Computed values

At the HSE06 hybrid DFT level, a V$_{Te}^{0}$ center (site 2 of 2) in Cd$_3$S$_2$Te (Cm, No. 8) (36 atoms per supercell) shows a calculated width of the largest electronic gap close to E$_F$ of 1.559 eV and a calculated energy of the lowest unoccupied state relative to the highest occupied state of 1.559 eV. At the HSE06 hybrid DFT level, O$_4$Ra$_2$Zr (I4/mmm, No. 139) shows a calculated width of the largest electronic gap close to E$_F$ of 4.538 eV and a calculated energy of the lowest unoccupied state relative to the highest occupied state of 4.538 eV. According to HSE06 hybrid DFT, an Al$_{Zn}$ center (site 2 of 3) in ordered Mg$_{0.375}$Cd$_{0.125}$Zn$_{0.5}$O (C2, No. 5) (Al doping level: 25%) has a calculated width of the largest electronic gap close to E$_F$ of 2.741 eV and a calculated energy of the lowest unoccupied state relative to the highest occupied state of 0.000 eV. According to HSE06 hybrid DFT, an Al$_{Zn}$ center in N$_2$SiZn (I$\bar{4}$2d, No. 122) (1 out of 8) has a calculated width of the largest electronic gap close to E$_F$ of 4.230 eV and a calculated energy of the lowest unoccupied state relative to the highest occupied state of 0.000 eV. At the HSE06 hybrid DFT level, a V$_{Te}^{0}$ center in Cd$_4$Hg$_2$Se$_5$Te (P3m1, No. 156) (48 atoms per supercell) shows a calculated width of the largest electronic gap close to E$_F$ of 0.823 eV and a calculated energy of the lowest unoccupied state relative to the highest occupied state of 0.823 eV. At the DD-r2SCANH level, a V$_{O}^{0}$ center (6-fold site) in CrNa$_2$O$_4$Sc (P2/m, No. 10) (32 atoms per supercell) shows a calculated width of the largest electronic gap close to E$_F$ of 3.048 eV, a calculated energy of the lowest unoccupied state relative to the highest occupied state of 3.048 eV, a total spin moment per cell of 12 μ_B and a maximum local spin moment of 3.442 μ_B. According to HSE06 hybrid DFT, a neutral La interstitial in La2MoO6 (P21/c) (36-atom cell) has a calculated width of the largest electronic gap close to E$_F$ of 2.007 eV, a total spin moment per cell of 1 μ_B and a maximum local spin moment of 0.549 μ_B. In experiments on undoped La2MoO6 (I-42m), the band gap is 3.65 eV (powder, absorption edge from reflection spectrum). According to HSE06 hybrid DFT, a N$_{O}$ center (3-fold site) in MgMoO$_4$ (Cmcm, No. 63) (1 out of 24) has a calculated width of the largest electronic gap close to E$_F$ of 2.612 eV, a calculated energy of the lowest unoccupied state relative to the highest occupied state of 2.612 eV, a total spin moment per cell of 1 μ_B and a maximum local spin moment of 0.651 μ_B. As measured, undoped MgMoO4 (C2/m) has a band gap of 4.97 eV (single crystal, optical absorption edge).